Simulation summary

With AM05, we obtain for TiNbC (space group P3m1) an atomic volume of 13.3 Å³ per atom. With PET-OMAD-S (machine-learned potential), we obtain for wurtzite InAs (space group P63mc) an atomic volume of 28.3 Å³ per atom. In the lab, InAs (F-43m) shows a volume of 27.79 Å³/atom (diffraction). With PBEsol+D3(BJ), we obtain for LiZnP (space group F-43m) (at 8 GPa) an atomic volume of 13.5 Å³ per atom. Experiment gives LiZnP (F-43m) at ambient pressure a volume of 16.08 Å³/atom (diffraction). With DFT (r2SCAN), we obtain for BaHgO₂ (space group R3̄m) an atomic volume of 23.9 Å³ per atom. Experiment gives BaHgO2 (P6322) a volume of 20.59 Å³/atom (diffraction). Calculations on Ruddlesden-Popper dibarium stannate (space group I4/mmm) (at a pressure of 1.5 GPa) with PET-MAD-S 1.6 (machine-learned potential) yield an atomic volume of 16.2 Å³ per atom. In experiments on Ba2SnO4 (I4/mmm) at ambient pressure, the volume is 16.17 Å³/atom (diffraction). Calculations on hexagonal molybdenum monophosphide with DFT (r2SCAN) yield an atomic volume of 14.5 Å³ per atom. In experiments on it, the volume is 14.35 Å³/atom (diffraction). Calculations on PdSiTi (space group F4̄3m) with rev-vdW-DF2 yield an atomic volume of 16.8 Å³ per atom. Calculations on Ir₂Sb (space group Fm3̄m) with MACE-MPA-0 (machine-learned potential) yield an atomic volume of 18.3 Å³ per atom. Calculations on zinc blende ZnS with DFT (PBEsol) yield an atomic volume of 19.2 Å³ per atom. As measured, it has a volume of 19.09 Å³/atom (diffraction). Calculations on AlAs₂Ga₂N (space group I4̄m2) with PET-OMAD-S+D3(BJ) (machine-learned potential) yield an atomic volume of 17.9 Å³ per atom. With DFT (PBE), we obtain for Si2N2O (space group Cmc21) an atomic volume of 12.2 Å³ per atom. In experiments on it, the volume is 11.70 Å³/atom (diffraction). Calculations on AlInP₂ (space group P4̄m2) with DFT (PBEsol) yield an atomic volume of 22.8 Å³ per atom.